* simple cubic tin: PBEsol mean atomic volume 28.4 A^3/atom; vs measured: Sn (I41/amd): volume 27.05 Å³/atom (diffraction)
* Ga2SeS, two-dimensional structure: HSE06 calculated VBM–CBM gap 3.20 eV
* cesium cerium bromide Cs3CeBr6 (Fm-3m, #225), at 1.5 GPa: r²SCAN maximum site-projected spin moment 0.995 μ_B
* lanthanum ruthenium scandium oxide La2RuScO6 (P4/mmm, #123): vdW-DF-C09 density of states within about 0.2 eV of the Fermi energy 0.386 states/eV per atom
* TaMo3S5Te3 (Pm, #6): PBE+D3(BJ) mean atomic volume 20.0 A^3/atom
* HfZrSi2O8 (I-4m2), -2% biaxial strain in the (110) plane: PBEsol direction-averaged in-plane stress σip (positive for tension) -6.920 GPa
* cubic lead zirconate (Pm-3m, #221): optB88-vdW calculated smallest valence-to-conduction band gap at the same k-point 2.471 eV
* TiSnSi2O8 (P3, #143): r²SCAN calculated smallest valence-to-conduction band gap at the same k-point 4.195 eV
* zirconium tetrachloride (ZrCl4) (P2/c, #13): HSE06@PBE calculated smallest valence-to-conduction band gap at the same k-point 5.209 eV
* In2AlAsSb2 (Cm, #8), at the lattice parameters of In2AlPSb2: PBEsol calculated VBM–CBM gap 0.27 eV
* magnesium cadmium chloride MgCdCl4, two-dimensional structure: PBEsol ionization energy 7.89 eV
* TiS2, sheet: PBE cell length a 3.412 Å, mean nearest-neighbor separation 2.429 Å, height difference Δz between the highest and lowest atoms 2.842 Å
* scandium aluminum carbide ScAl3C3 (P63/mmc, #194), uniaxial strain ε = +0.5% along [0001]: PBEsol energy difference ΔE with respect to the unstrained lattice 0.234 meV atom⁻¹, longitudinal stress in uniaxial tension (+) or compression (−) 1.402 GPa
* Mo2SSeTe2 (P3m1, #156), (0001) biaxial strain, ε∥ = +2%, ε⊥ = 0: PBE0 (remark: doubtful) calculated smallest valence-to-conduction band gap at the same k-point 0.918 eV
* CdZn3Te4 (Amm2): PBE ΔHf -0.45 eV per atom
* hafnium zirconium titanium oxide Hf2ZrTiO8 (P-4m2, #115), (001) biaxial strain, ε∥ = +2.4%, ε⊥ = 0: PBE0 calculated VBM–CBM gap 4.39 eV